Computed values

At the PBE+D3(BJ) level, WVS4 in P-3m1 shows a N(E) within ~0.4 eV of EF of 0.273 states/eV per atom, a spin polarization ratio near the Fermi energy of -18.09 % and a largest local spin magnetic moment μ_spin of 0.718 μ_B.
At the r2SCAN level, Ta2Ti in Fd-3m shows a magnetic moment of 0.46 μB/atom.
According to LDA, TiMg in R-3m (with the lattice vectors of MgHf) (remark: without LO-TO splitting) has an ω_max(Γ) of 215 cm-1.
At the PBEsol+D3(BJ)-ATM level, LiOH in P4/nmm (ε_[110] = -0.8%, uniaxial) shows a static dielectric constant ε0 of 8.0.
According to GLLB-SC, CuRbO in I4/mmm has a calculated bandgap of 3.51 eV.
According to LDA, orthorhombic CaCl2 in Pnnm has a VRH shear modulus G of 10.61 GPa, an E_Hill of 28.94 GPa, a Poisson's ratio (Voigt–Reuss–Hill average) of 0.363, a longitudinal wave velocity of the polycrystalline aggregate of 4.527 km/s and a polycrystalline transverse sound velocity of 2.097 km/s.
At the PET-OMat-S (machine-learned potential) level, NbWCN in I-4m2 shows a formation energy from the elements of -0.25 eV atom⁻¹.
According to PBE, SiGe3N4O2 in P1 has a frequency of the lowest Γ-point optical mode (negative values denote imaginary frequencies) of 147.1 cm-1.
At the PBEsol level, ZnPtY in I4mm shows a cell length a of 3.508 Å, a cell length c of 9.052 Å, a calculated density of 10.42 g/cc, an average nearest-neighbour interatomic distance of 2.794 Å, a d_min(Y–first shell) of 2.820 Å and a maximum first-shell bond length around yttrium of 3.010 Å.
According to LDA, SnNiCoSi in P4mm (remark: without LO-TO splitting) has an ω_max(Γ) of 352 cm-1.
At the PBEsol level, CoS2 in Pa-3 (no spin) (remark: doubtful) shows an average nearest-neighbour interatomic distance of 2.232 Å.
According to PBE, half-Heusler SnNiTi has a Poisson's ratio (Voigt–Reuss–Hill average) of 0.269, a longitudinal wave velocity of the polycrystalline aggregate of 5.506 km/s, a polycrystalline transverse sound velocity of 3.094 km/s and a ΘD (elastic) of 394.4 K. As measured, it has a Poisson's ratio of 0.271 (half-Heusler, polycrystal, hot-pressed) and a Debye temperature of 417 K (calorimetric, low-temperature specific heat).
At the revPBE level, FeMnBa2O6 in P4/mmm shows a magnetic moment of 0.69 μB/atom.
According to rev-vdW-DF2, Ti2SSe2Te in P3m1 ((0001)-plane biaxial strain: -1.5%) has a strain perpendicular to the (0001) plane of 0.721 %.
At the PBEsol level, GeSi2C2Sn in P3m1 ((0001)-plane biaxial strain: +3.6%) shows a N(E) within ~0.2 eV of EF of 0.112 states/eV per atom, an elastic strain energy of 29.04 meV atom⁻¹ and a mean in-plane stress σ∥ (positive = tensile) of 7.929 GPa.
At the PBEsol level, Sn3S2Se in C2/c shows a formation energy from the elements of -0.45 eV atom⁻¹.